First-principles data

GFN1-xTB (tight binding) predicts that tetragonal AlGa2P3 [I-4m2] (+1.5% biaxial strain parallel to (001), zero out-of-plane strain) (remark: without LO-TO splitting) has a top optical phonon of 368 cm⁻¹.

PET-OMat-S (machine-learned potential) predicts that Cd4S2SeTe [R3m] (-1% biaxial strain in the (0001) plane) has an energy relative to the unstrained cell of 1.511 meV/atom and a mean in-plane stress, positive in tension of -0.818 GPa.

r²SCAN gives Ni3Au [R-3m] (remark: doubtful: it includes the strain energy of another functional's geometry) an energy of formation of 0.19 eV per atom.

r²SCAN gives cubic PtGe (platinum monogermanide) [F-43m] a density of states within about 0.2 eV of the Fermi level of 0.408 states/eV per atom and a mean Fermi velocity of 9.883 10⁵ m/s.

GGA-PBEsol predicts that orthorhombic PbZrO3 (PZO) [Amm2] (external pressure of 3 GPa) has a lowest optical phonon at the zone centre (negative if imaginary) of -69.93 cm⁻¹.

GGA-PBEsol gives Ni4SiGe3 [Pmn21] (+3% uniaxial strain along [001]) a volume of 12.9 Å³ per atom.

GGA-PBE predicts that cubic SnSiO4 [F-43m] has a theoretical band gap of 2.79 eV.

optB88-vdW predicts that hexagonal Lu (lutetium) [P63/mmc] (+3% biaxial strain parallel to (0001), zero out-of-plane strain) has a density of states within about 0.2 eV of the Fermi level of 1.668 states/eV per atom, a mean Fermi velocity of 3.161 10⁵ m/s, an energy relative to the unstrained cell of 19.11 meV/atom and a mean in-plane stress, positive in tension of 3.404 GPa.

AM05 gives rhombohedral Sc3AlO6 [R3] (+1.5% [0001] uniaxial strain) a mean electron mass of 2.34 electron masses.

LDA gives diopside (CaMgSi2O6) [C2/c] a mean distance from the Mg site to its 6 nearest neighbours of 2.047 Å.

LDA predicts that YBi2O4Cl [P4/mmm] (+2.25% uniaxial strain along [001]) has a mean electron mass of 0.27 electron masses.

PET-OMat-S (machine-learned potential) gives CuAu-I AlGaAs2 an energy relative to the C222 order of -0.216 meV/atom.

PET-OMAD-S (machine-learned potential) gives orthorhombic Al2InAs2Sb [Imm2] an energy of formation of -0.25 eV per atom.

SevenNet-0 (machine-learned potential) gives V2Ta Laves phase [Fd-3m] (biaxially strained by -4.5% in the (001) plane) a volume of 14.7 Å³ per atom. When unstrained V2Ta (Fd-3m) is measured, the volume is 15.29 Å³/atom (diffraction).

GGA-PBEsol predicts that V2O2Te [I41md] has a lattice constant a of 5.702 Å, a lattice constant c of 9.370 Å, a density of 5.701 g/cm³, a mean distance to the nearest neighbour of 2.017 Å, a shortest distance from Te to its first shell of neighbours of 2.666 Å and a longest distance from Te to its first shell of neighbours of 2.666 Å.

PBE+D3(BJ) gives hexagonal WNbS2Se2 [P-6m2] (biaxially strained by +1% in the (0001) plane) a lattice constant a of 3.323 Å, a lattice constant c of 12.23 Å, a density of 7.079 g/cm³, a mean distance to the nearest neighbour of 2.507 Å, a shortest distance from Nb to its first shell of neighbours of 2.471 Å and a longest distance from Nb to its first shell of neighbours of 2.471 Å.